{"compound": "Sc8C4N", "space_group": "R-3m, #166", "method": "the RPA on formation and cohesion (on r²SCAN's orbitals)", "formation energy by the RPA [eV per atom]": -0.78, "cohesive energy by the RPA [eV per atom]": 5.75}
{"compound": "calcium gallium oxide (Ca5Ga6O14)", "space_group": "Cmc21, #36", "method": "r²SCAN", "net moment [μB per atom]": 0.0}
{"compound": "ErMoC2", "space_group": "Pnma", "method": "r²SCAN", "density [g/cm³]": 9.39, "energy above competing phases [meV/atom]": 21, "states at Fermi level [per eV per atom]": 0.35}
{"compound": "sodalite-type Sr4Al6O12S", "method": "PBEsol ΔSCF, scaled to measurement", "estimated energy of Ce³⁺'s lowest 4f-5d absorption [eV]": 3.88}
{"compound": "copper zinc gallium sulfide (CuZn2GaS4)", "space_group": "I-42m, #121", "system": "neutral missing Cu atom, Cu-rich", "method": "r²SCAN+rVV10", "defect formation energy [eV]": 0.9}
{"compound": "FeCoPt2", "space_group": "P4/mmm", "method": "r²SCAN", "bulk modulus [GPa]": 223}
{"compound": "intermetallic Sr2Au3In2", "space_group": "Cmcm, #63", "method": "r²SCAN", "energy of formation [eV per atom]": -0.7}
{"compound": "intermetallic Ba2ZnGa", "space_group": "P21/m, #11", "system": "interstitial F", "method": "r²SCAN", "binding energy of one added F atom [eV]": 5.56, "volume that one added F atom takes up [Å³]": 13.6, "change of the cell's net moment with one F atom added [μB]": -0.64}
{"compound": "niobium nickel palladium antimonide (Nb8Ni2PdSb4)", "space_group": "I-42m, #121", "system": "interstitial F", "method": "r²SCAN", "binding energy of one added F atom [eV]": 2.20, "volume that one added F atom takes up [Å³]": 12.3, "change of the cell's net moment with one F atom added [μB]": 0.00}
{"compound": "strontium niobium molybdenum oxide (Sr2NbMoO6)", "space_group": "C2/m, #12", "method": "r²SCAN+U", "density [g/cm³]": 5.82, "energy above competing phases [meV/atom]": -53}
{"compound": "GdBrF2", "space_group": "R-3m, #166", "method": "r²SCAN", "energy of formation [eV per atom]": -3.7}
{"compound": "tantalum molybdenum boride (TaMoB)", "space_group": "Cmcm, #63", "system": "(130)-oriented surface", "method": "r²SCAN", "surface energy [J/m²]": 3.7}